DFT (PBE) gives Re3S2Cl5 in R3 (non-spin-polarized) a calculated energy band gap of 2.11 eV. DFT (r2SCAN) gives NaYW2O8 in I-4 a calculated energy band gap of 4.33 eV. DFT (r2SCAN) gives SrIrIn4 in Pmma a calculated energy band gap of 0.00 eV. DFT (r2SCAN) gives ZnMn2GeN4 in I-42m a calculated energy band gap of 0.00 eV. hybrid DFT (HSE06) gives Li2HgO2 in Fddd a calculated energy band gap of 3.68 eV. DD-r2SCANH with spin-orbit coupling predicts that K2PtBr4 in P4/mmm has a calculated energy band gap of 4.14 eV. r2SCANh predicts that zinc-blende lithium bromide has a calculated energy band gap of 6.28 eV. As measured, LiBr (rock salt, Fm-3m) has a band gap of 7.6 eV (mostly low-temperature values). hybrid DFT (HSE06) gives LiCa4B3N6 in Im-3m a calculated energy band gap of 3.35 eV. HSE06+D3 predicts that AsTeCl in P6_3mc has a calculated energy band gap of 1.54 eV. GW (G0W0@r2SCAN) predicts that MgInGaTe4 in I-4 (start: r²SCAN) has a calculated energy band gap of 2.64 eV. hybrid DFT (HSE06) predicts that NbI4 (niobium(IV) iodide) in Cc has a calculated energy band gap of 0.88 eV. HSEsol predicts that Sr2ZnO2Cl2 in I4/mmm has a calculated energy band gap of 3.43 eV. Experimentally, Sr2ZnO2Cl2 (I4/mmm) has a band gap of 3.66 eV (powder, 295 K, diffuse reflectance). DFT (PBE) gives La4Os3 in I-43d a calculated energy band gap of 0.18 eV. hybrid DFT (HSE06) gives LaMg3As3 in R3m a calculated energy band gap of 1.09 eV. hybrid DFT (HSE06) gives YScO3 in Ibca a calculated energy band gap of 5.62 eV. Experiment gives YScO3 (phase not stated) a band gap of 5.8 eV (film, co-sputtered on Ge). DFT (r2SCAN) predicts that Th2GeO6 in Ccce has a calculated energy band gap of 4.99 eV.